First-principles data

Crystal & Space group & System & Theory & Remark & Result & lab value \\
\hline
AgIn5Te8 (silver indium telluride) & P-42m, No. 111 & - & HSE06 & - & calculated largest energy gap near the Fermi level 1.122 eV; calculated HOMO-LUMO energy gap ΔE_HL 1.122 eV & band gap 1.11 eV (optical) \\
CdCo2F6 & P-31m & Ga substituting for Co, 1 in 6 & r2SCAN+rVV10 & - & calculated largest energy gap near the Fermi level 0.877 eV; calculated HOMO-LUMO energy gap ΔE_HL 0.000 eV & - \\
K6Fe2O5 (potassium iron oxide) & Cm, No. 8 & chlorine-on-oxygen substitution (Cl_O) (site 2 of 3), 1/10 substitution & HSE06 & - & calculated largest energy gap near the Fermi level 2.002 eV; calculated HOMO-LUMO energy gap ΔE_HL 2.002 eV; M_tot per cell 1 μB; maximum spin magnetic moment on a single atom 3.417 μB & - \\
Y2MnSnO6 (yttrium manganese tin oxide) & R3, No. 146 & neutral oxygen-site vacancy (V_O) (site 2 of 2), 40-atom simulation cell & MS0 & - & calculated largest energy gap near the Fermi level 1.644 eV; calculated HOMO-LUMO energy gap ΔE_HL 1.644 eV & - \\
tusionite (MnB2SnO6) & - & - & HSE06 & - & calculated largest energy gap near the Fermi level 3.930 eV; calculated HOMO-LUMO energy gap ΔE_HL 3.930 eV; maximum spin magnetic moment on a single atom 4.499 μB & - \\
HfSn2GeO8 & P-4m2, No. 115 & neutral oxygen-site vacancy (V_O) (next to 1 Ge and 2 Sn), 24-atom simulation cell & MS2 & - & calculated largest energy gap near the Fermi level 1.254 eV; calculated HOMO-LUMO energy gap ΔE_HL 1.254 eV & - \\
TiGe3O8 & P2/m, No. 10 & - & HISS & - & calculated largest energy gap near the Fermi level 3.986 eV; calculated HOMO-LUMO energy gap ΔE_HL 3.986 eV & - \\
thortveitite-type Sc2Ge2O7 & - & sulfur-on-oxygen substitution (S_O) (site 2 of 3), 1/21 substitution & r2SCANh & - & calculated largest energy gap near the Fermi level 5.126 eV; calculated HOMO-LUMO energy gap ΔE_HL 5.126 eV & - \\
GaAl7Sb8 (gallium aluminum antimonide) & P3m1, No. 156 & - & PBE0-1/3 & - & calculated largest energy gap near the Fermi level 2.428 eV; calculated HOMO-LUMO energy gap ΔE_HL 2.428 eV & - \\
MgPbSe2 (magnesium lead selenide) & P-1, No. 2 & neutral selenium-site vacancy (V_Se) (next to 2 Mg and 4 Pb), 32-atom simulation cell & SCAN0 & - & calculated largest energy gap near the Fermi level 1.526 eV; calculated HOMO-LUMO energy gap ΔE_HL 1.526 eV & - \\
HgZn2SSe2 & Cm & Sb substituting for Se (next to 2 Hg and 2 Zn), 1 in 12 & r²SCAN & - & calculated largest energy gap near the Fermi level 0.395 eV; calculated HOMO-LUMO energy gap ΔE_HL 0.000 eV & - \\
Ga2Al2NP3 & Pm, No. 6 & oxygen-on-nitrogen substitution (O_N) (next to 2 Al and 2 Ga), 1/4 substitution & PBEsol & - & calculated largest energy gap near the Fermi level 0.479 eV; calculated HOMO-LUMO energy gap ΔE_HL 0.000 eV & - \\
SrMnBi2 & C2 & neutral Bi vacancy (8-fold site), 32-atom cell & HSE06 & doubtful & calculated largest energy gap near the Fermi level 0.451 eV; calculated HOMO-LUMO energy gap ΔE_HL 0.451 eV; M_tot per cell 1 μB & - \\
cubic perovskite SrTiO3 & - & magnesium-on-titanium substitution (Mg_Ti), 1/7 substitution & PBEsol & doubtful: the moment doesn't fit the electron count, so bands are partly filled on this k-mesh & calculated largest energy gap near the Fermi level 2.304 eV; calculated HOMO-LUMO energy gap ΔE_HL 0.000 eV & undoped SrTiO3 (perovskite, Pm-3m): band gap 3.3 eV \\
Al2MnWO8 (aluminum manganese tungsten oxide) & Cmmm, No. 65 & cadmium-on-aluminum substitution (Cd_Al), 1/4 substitution & HISS & - & calculated largest energy gap near the Fermi level 1.180 eV; calculated HOMO-LUMO energy gap ΔE_HL 0.700 eV; M_tot per cell 5 μB; maximum spin magnetic moment on a single atom 2.771 μB & - \\
SnGeSe4 & P-42c, No. 112 & - & TASK & - & calculated largest energy gap near the Fermi level 1.596 eV; calculated HOMO-LUMO energy gap ΔE_HL 1.596 eV & - \\